DFT results

Within r2SCAN meta-GGA, the neutral O vacancy (V(O)) in O6 Ru1 Sc1 Sr2 (space group R-3) (30 atoms per supercell, pure elements as reference) (remark: not the ground state) is found to have a defect formation enthalpy ΔHf of 4.22 eV. A Cr dopant on a Mn site (Cr(Mn)) in B2 Mn1 Rh5 Sc2 (space group P4/mbm) (site fraction 1/4) was studied in DFT (PBEsol) (remark: not the ground state), where its mean density of states in a window of roughly ±0.4 eV centred on EF equals 0.471 states/eV per atom, its spin polarization around the Fermi energy equals 40.06 %, its net spin magnetic moment per cell equals 14.15 Bohr magnetons and its largest single-site spin moment (m_max) equals 3.631 Bohr magnetons. An Ir dopant on a Si site (Ir(Si)) (site 2 of 2) in Se2 Si1 (space group P21/c) (site fraction 1/8) was studied in PET-OMat-S+D3(BJ) (machine-learned potential), where its ΔE_sub equals 2.67 eV. LaFeSi3 (space group I4mm) was studied in PET-OMat-S (machine-learned potential), where its elastic stiffness constant C44 equals 59.47 GPa, its Poisson's ratio νH in the Hill approximation equals 0.258, its polycrystalline longitudinal sound velocity equals 5.985 km/s, its S-wave velocity of the polycrystalline material equals 3.419 km/s and its θD from elastic constants equals 439.0 K. Within optB88-vdW, a neutral Ta antisite on the W site (Ta(W)) (next to 1 S and 5 Se) in S3 Se5 Ta1 W3 (space group Cm) (24-atom host supercell) is found to have a mean density of states in a window of roughly ±0.4 eV centred on EF of 0.438 states/eV per atom. A freestanding sheet of Mn1 O6 Pd2 (space group P-31m) (2-layer slab) was studied in rVV10, where its EA equals 6.81 eV. A neutral Ge antisite on the Pb site (Ge(Pb)) in Ge3 Pb1 (space group P-4m2) (32-atom host supercell) was studied in DFT (PBEsol), where its mean outward NN displacement Δr around the defect equals -0.184 angstrom and its largest displacement of a host atom equals 0.184 angstrom. Within r2SCAN meta-GGA, Bi substituting for Zr (8-fold site) in Mn5Si3-type Zr5Si3 (space group P63/mcm) (1 in 20) is found to have a ΔE_sub of 3.38 eV. As1 Ru5 Ta2 (space group Pbam) was studied in PET-MAD-S 1.6 (machine-learned potential), where its G_VRH equals 114.0 GPa, its E_VRH equals 292.9 GPa, its Poisson's ratio νH in the Hill approximation equals 0.284, its polycrystalline longitudinal sound velocity equals 5.318 km/s, its S-wave velocity of the polycrystalline material equals 2.918 km/s and its θD from elastic constants equals 396.2 K. A (100) thin film of La1 O3 V1 (ca. 8 Å thick, outermost oxygen exchanged for sulfur) was studied in DFT (PBEsol), where its largest single-site spin moment (m_max) equals 1.500 Bohr magnetons. A Hf dopant on a Ta site (Hf(Ta)) in Al2 Ru3 Ta1 (space group P4/mmm) (site fraction 1/4) was studied in r2SCAN+SOC, where its mean density of states in a window of roughly ±0.4 eV centred on EF equals 0.426 states/eV per atom. Ir1 P1 Zr1 (space group Pnma) was studied in HSE06 hybrid DFT, where its mean density of states in a window of roughly ±0.4 eV centred on EF equals 0.156 states/eV per atom. Within HSE06 hybrid DFT, the Mg1 Sc1 Zn3(001) surface (space group Cmcm) (d_slab = 6.5 Å) (remark: doubtful: it includes the strain energy of another functional's geometry) is found to have a specific surface energy of 1.28 J/m2. Within HISS, the ordered Hg0.6Zn0.4Te(11-20) surface (space group R3m) (d_slab = 9.0 Å) is found to have a computed minimum direct band gap of 1.929 eV. A freestanding sheet of Cl1 O1 Tl1 (space group Pmmn) (thickness 1 layer) was studied in DFT-LDA, where its IP equals 7.62 eV. the Ge1 O4 V1(110) surface (space group I41md) (d_slab = 6.6 Å) was studied in DFT (PBEsol), where its magnetic moment equals 0.17 μ_B/atom. ordered Sn0.3125Si0.1875Ge0.5 (space group Pm) was studied in optB88-vdW, where its G_VRH equals 31.36 GPa, its E_VRH equals 77.17 GPa, its Poisson's ratio νH in the Hill approximation equals 0.231 and its theoretical Vickers hardness (Hv, empirical model) equals 4.735 GPa. Cl substituting for O (next to 1 Ta) in Ta2VO6 (space group C2/m) (1 in 24) was studied in r2SCAN+D3(BJ), where its largest single-site spin moment (m_max) equals 2.364 Bohr magnetons. Fe2 N1 Ni1 Pt1 (space group P4/mmm) was studied in r2SCAN meta-GGA, where its lattice parameter along the a axis equals 3.856 angstrom and its length of lattice vector c equals 3.785 angstrom. Within HSEsol, the (001) surface of Pd6AuZn2 (space group Fmmm) (12.0 Å film) is found to have a mean density of states in a window of roughly ±0.2 eV centred on EF of 0.344 states/eV per atom. Experiment gives F6 Ir1 Li1 (R-3) a volume of 12.60 Å³/atom (diffraction). F6 Ir1 Li1 (space group R-3) was studied in r2SCAN meta-GGA, where its cell volume per atom equals 12.2 Å³ per atom. The (10-10) surface of Pd2Sn (space group P-62m) (19.2 Å film) was studied in DFT (PBEsol), where its mean density of states in a window of roughly ±0.2 eV centred on EF equals 0.315 states/eV per atom. Within HSEsol, the Co3 Si1(100) surface (space group Pmmn) (d_slab = 4.0 Å) is found to have a mean density of states in a window of roughly ±0.2 eV centred on EF of 0.247 states/eV per atom, a spin polarization around the Fermi energy of 14.30 % and a largest single-site spin moment (m_max) of 2.086 Bohr magnetons. Within r2SCAN meta-GGA, Zn at a substitutional site (Zn(Si)) (site 1 of 3) in open-framework Si (Si24) (space group Cmcm) (site fraction 1/60) (remark: doubtful) is found to have a ΔE_sub of 1.97 eV.